{"formula": "rhombohedral In3Li3Pt4SnZr4", "sg": "R3m, #160", "xc": "HSE06 with spin-orbit coupling", "excess of the least direct gap over the band gap by HSE06 with spin-orbit coupling [eV]": 0.00, "narrowing of HSE06's band gap by spin-orbit coupling [eV]": 0.01}
{"formula": "C3SiTi4 MAX phase (10-12) surface", "xc": "DFT-r2SCAN", "work function [eV]": 3.5}
{"formula": "monoclinic C4Sc4Ti", "sg": "C2/m, #12", "xc": "DFT-r2SCAN", "shear modulus [GPa]": 84, "Young's modulus [GPa]": 203}
{"formula": "tetragonal DySbZr", "sg": "I4/mmm, #139", "xc": "DFT-r2SCAN", "volume [Å³/atom]": 25}
{"formula": "orthorhombic GaN4PSi", "sg": "I212121, #24", "xc": "DFT-r2SCAN", "bulk modulus [GPa]": 250}
{"formula": "monoclinic Ag2HgO2", "sg": "P21/c, #14", "xc": "r2SCAN+rVV10", "bulk modulus [GPa]": 43}
{"formula": "2H-MoS2", "sg": "P63/mmc", "xc": "Meep, on r2SCAN+rVV10 with the gap of HSE06", "wire-grid extinction ratio at 365 nm [dB]": 52.4, "wire-grid transmittance at 365 nm [%]": 59}
{"formula": "orthorhombic vanadia (001) surface", "sg": "Pmmn, #59", "xc": "DFT-r2SCAN", "ionization energy [eV]": 9.1}
{"formula": "orthorhombic InO3Sb", "sg": "Pnma, #62", "xc": "r2SCANh, of the electrons alone, at long wavelengths", "birefringence": 0.084, "refractive index": 2.258}
{"formula": "B1 zinc(II) oxide", "xc": "DFT-r2SCAN", "shear modulus [GPa]": 75, "Young's modulus [GPa]": 198, "experiment": "ZnO (P63mc): shear modulus = 45.5 GPa (298 K, isotropic average from single-crystal elastic constants); ZnO (hexagonal, P63mc): Young's modulus = 122 GPa (293 K, polycrystal average from single-crystal data)"}
{"formula": "tetragonal As2Be3SiTe2", "sg": "P-4m2, #115", "case": "temperature: 300", "xc": "DFT-r2SCAN", "lattice thermal conductivity in its best direction at 300 K by the Boltzmann equation in r2SCAN [W/(m K)]": 70.51, "mean lattice thermal conductivity with one isotope of each element at 300 K by the Boltzmann equation in r2SCAN [W/(m K)]": 77.72, "share of the heat-carrying phonons' scattering that is by four-phonon collisions at 300 K by the Boltzmann equation in r2SCAN [%]": 11.8, "free path beyond which half of the heat is carried at 300 K by the Boltzmann equation in r2SCAN [nm]": 179.0, "lattice thermal conductivity along a at 300 K by the Boltzmann equation in r2SCAN [W/(m K)]": 70.51, "lattice thermal conductivity along b at 300 K by the Boltzmann equation in r2SCAN [W/(m K)]": 70.51}
{"formula": "LaBiO2Se", "sg": "Cmcm", "case": "(110) surface", "xc": "DFT-r2SCAN", "surface energy [J/m2]": 0.7}
{"formula": "LaHfO2N", "sg": "Pnma", "xc": "DFT-r2SCAN", "static permittivity": 56, "experiment": "static permittivity = 30"}
{"formula": "tetragonal CuHfNb2 (110) surface", "sg": "P4/nmm, #129", "xc": "DFT-r2SCAN", "work function [eV]": 4.5}
{"formula": "monoclinic Cu4Ge11Te13", "sg": "Cm, #8", "xc": "DFT-r2SCAN", "bulk modulus [GPa]": 33}
{"formula": "tetragonal Pt5Ru (001) surface", "sg": "P4/mmm, #123", "xc": "DFT-r2SCAN", "surface energy [J/m2]": 2.0}